compound	symmetry	system	method	remark	average volume per atom [Å³ per atom]	measured
tellurium (Te)	Pm-3m, No. 221	under 3 GPa	DFT-r2SCAN	-	30.8	Te (P3121) at ambient pressure: volume 33.99 Å³/atom (diffraction)
PbGe11	P3m1, No. 156	-	PET-MAD-S 1.6 (machine-learned potential)	-	24.5	-
WMoS4	P-6m2, No. 187	+1.5% (0001) biaxial strain	PBE+D3(BJ)	-	17.8	-
In4AlAsSb4	R-3m, No. 166	-	PET-OMAD-S (machine-learned potential)	-	25.5	-
Ge2ZrTiO6	P4/mmm, No. 123	-	DFT-PBEsol	-	12.6	-
In2SbF	P-6m2, No. 187	-	DFT (LDA)	-	22.8	-
palladium (Pd)	Fm-3m, No. 225	-	PW91	-	15.4	volume 14.75 Å³/atom (diffraction)
TaNbV2O10	Pm, No. 6	-	PET-MAD-S 1.6 (machine-learned potential)	doubtful: it relaxed to a cell whose proportions differ from the given one's by over 8%	15.6	-
Re3B	Cmcm	+2% uniaxial strain along [010]	DFT-PBE	-	12.6	unstrained Re3B (Cmcm): volume 12.21 Å³/atom (diffraction)
tripotassium phosphide (K3P)	P63/mmc, No. 194	-	DFT-PBE	-	36.0	-
AlB2-type yttrium diboride	-	+0.75% [1-100] uniaxial strain	rSCAN	-	12.1	unstrained YB2 (P6/mmm): volume 11.98 Å³/atom (diffraction)
SiGe	Pm, No. 6	-	PET-OMAD-S (machine-learned potential)	-	21.2	-
rutile tin(IV) oxide	-	-1.2% (110) biaxial strain	SevenNet-l3i5 (machine-learned potential)	-	12.4	unstrained SnO2 (P42/mnm): volume 11.91 Å³/atom (diffraction)
Mn2FeNi9	Cmmm, No. 65	-2% (001) biaxial strain	MACE-MPA-0 (machine-learned potential)	-	11.1	-
Zn2SeTe	R3m	-	RPBE	-	28.8	-
Si5C	I-4m2, No. 119	+2% [001] uniaxial strain	optB88-vdW	-	16.9	-